Computed values

r2SCAN gives the Fe4Pt3Ni (110) surface (P4/mmm) (5.6 Å thick film) a calculated band gap of 0.00 eV. PET-OMat-S (machine-learned potential) gives Mn2Co3Ge (P-3m1) an elastic constant C44 of 80.81 GPa, a Poisson's ratio (Hill average) of 0.300, a longitudinal speed of sound in a polycrystal of 6.181 km/s, a transverse speed of sound in a polycrystal of 3.304 km/s and an elastic Debye temperature of 484.2 K. vdW-DF2 predicts that a neutral vacant palladium site in CaPdAu (C2/m) (36-atom supercell, elemental reference states) (remark: doubtful: it includes the strain energy of another functional's geometry) has a formation energy of 0.89 eV. HSE06 gives a (001)-oriented slab of Ir2RhAl8 (slab thickness of about 11 Å, surface indexed in the ordered cell) a calculated band gap of 0.00 eV. PBEsol gives Mg2TiAu3 (P4/mmm) a magnetic moment of 0.12 μB per atom. PET-OMat-S (machine-learned potential) gives a neutral vacant copper site in Sc2Cu2Bi (P4/mbm) (30-atom supercell, elemental reference states) (remark: doubtful: it relaxed to a cell whose proportions differ from the given one's by over 8%) a formation energy of 0.57 eV. HSE06 gives RaBiO2I (Cmcm) a calculated band gap of 3.91 eV. revTPSS predicts that a neutral vacant aluminum site (next to 8 Al, 1 Nb and 3 Ti) in TiNbAl6 (C2/m) (periodic cell with 24 atoms) has a density of states within about 0.4 eV of the Fermi level of 0.484 states/eV per atom. PBEsol gives a (10-10)-oriented slab of PrCd2 (~9 Å thick) a magnetic moment of 0.98 μB per atom. r2SCAN gives substitutional zinc on the gallium site (next to 8 Ga, 2 La and 2 Sc) in LaScGa6 (P4/mmm) (site fraction 1/24) a substitution energy of 0.21 eV. HSE06 gives substitutional silver on the gold site in HfZr2PtAu2Al3 (Amm2) (doped with 25% silver) a density of states within about 0.4 eV of the Fermi level of 0.307 states/eV per atom. In the lab, S (C2/c) shows a = 12.533, b = 10.275 Å (single crystal, 163 K, single-crystal X-ray diffraction, on the paper's own axes) and a density of 2.103 g/cm³ (S10, 163 K). rev-vdW-DF2 gives S (C2/c) a lattice constant a of 5.356 Å, a lattice constant b of 7.603 Å, a lattice constant c of 5.149 Å, a density of 2.206 g/cm³, a mean distance to the nearest neighbour of 1.987 Å and a mean distance from S to its 2 nearest neighbours of 2.106 Å. PBEsol gives the (010) surface of TiBi2 (Fddd) (7.6 Å film) a calculated band gap of 0.00 eV. r2SCAN gives the (100) surface of Co8Pt3 (C2/m) (3.9 Å film) a magnetic moment of 1.58 μB per atom. HSE06 gives RbNpCuS3 (Cmcm) a largest spin moment on one atom of 3.141 μB. r2SCAN gives the Nb4GaSb2 (101) surface (I4/mcm) (8.9 Å thick film) a surface energy of 1.76 J/m².